dinickel germanide (P6_3/mmc, no. 194), biaxial ε_∥ = +0.5%, (11-20) plane / HSE06 (remark: without LO-TO splitting) / highest phonon wavenumber at q = 0 (without LO–TO splitting): 299 cm^-1
Zr2AuZn (P4/mmm) / SevenNet-0 (machine-learned potential) / volume: 19.3 Å^3/atom
Mn3Pt2 (P4/mmm, no. 123), uniaxial strain ε = +2% along [100] / PBEsol (remark: not the ground state; doubtful; without LO-TO splitting) / highest phonon wavenumber at q = 0 (without LO–TO splitting): 262 cm^-1
AlB2-type yttrium diboride / PET-OMat-S (machine-learned potential) / volume: 12.1 Å^3/atom; vs experiment: volume = 12.12 Å³/atom (diffraction)
K3SbSe3 (R3m, no. 160) / HISS / calculated energy band gap: 3.16 eV
ordered Ba0.5Sr0.5Te (P4/mmm, no. 123), uniaxial strain ε = +2% along [001] / WC / energy relative to the unstrained structure: 4.063 meV atom⁻¹ / uniaxial stress σ (positive in tension): 1.527 GPa
Zn2LaS3 (P-3m1, no. 164) / r2SCAN / density ρ: 5.236 g cm⁻³ / nearest-neighbor distance averaged over all atoms: 2.633 Å / length of lattice vector a: 3.730 Å / lattice parameter c: 9.627 Å / ⟨d⟩ from the Zn site to its 6 NNs: 2.577 Å
LaYCd2 (Fm-3m) / MS-B86bl / electronic density of states near the Fermi level (within about 0.2 eV): 1.222 states/eV per atom / average electron speed at the Fermi level: 2.597 10⁵ m/s